formula  space group  case  method  computed band gap [eV]  measured
wurtzite mercury telluride  -  -  DFT-HSE06  0.00  HgTe (F-43m): band gap 0 eV (a semimetal, at an unstated temperature)
Sc₄InC₂S  No. 187  -  DFT-HSE06  0.00  -
WB  -  (100) film, about 10 Å thick, with Fe for the outermost W  DFT-HSE06  0.00  -
MgLaZn₂In(100) surface  No. 119  4.4 Å slab  DFT-HSE06  0.00  -
La6GaSb2  -  (10-10) film, about 15 Å thick (on the ordered crystal's own axes), with Y for the outermost La  DFT-r2SCAN  0.00  -
GeSbF₅  No. 1  -  GW (G0W0 from PBEsol)  6.71  -
MgY₂Ga₂(100) surface  No. 127  7.3 Å slab  DFT-HSE06  0.00  -
ordered ScP₀.₂₅As₀.₂₅Sb₀.₅  No. 74  -  DFT-r2SCAN  0.00  -
Pd8Cd3Ga  P1  -  DFT-r2SCAN  0.00  -
Mg2ZnN2  I4/mmm  (100) surface, 4.7 Å film  DFT-HSE06  0.00  -
Cs2CeCl6  P-3m1  -  DFT-HSE06  3.38  -
LiCuZnHfS₄  No. 16  -  RS-DDH  2.56  -
ordered Zr₁.₅Ti₀.₅B  No. 8  -  optB88-vdW  0.00  -
TiNiGe  Pnma  -  DFT-r2SCAN  0.00  -
NiCu₅(010) surface  No. 38  5.0 Å slab  DFT-HSE06  0.00  -
ordered Zn₂Si₀.₅Ge₀.₅Se₄  No. 82  -  sX-LDA  1.38  -
CsRb₂CrF₆  No. 225  -  DD-RSH-CAM  10.91  -
V₅Ge(010) surface  No. 65  18.4 Å slab  DFT-HSE06  0.00  -
Ca6SnSiNF  F-43m  -  r2SCAN+SOC  0.33  -
RbDyO2  R-3m  -  DFT-r2SCAN  0.00  -
Bi₂Sb₄Se₃Te₆  No. 8  -  TM  0.18  -
Cs4ZnAs2  R-3m  -  optB88-vdW  0.58  -
CaZn₃Ga(100) surface  No. 107  8.3 Å slab  DFT-HSE06  0.00  -
ordered Hf₀.₅Zr₀.₅S₁.₅Se₀.₅  No. 12  two-dimensional structure, 2L  HSE06+D3  1.54  -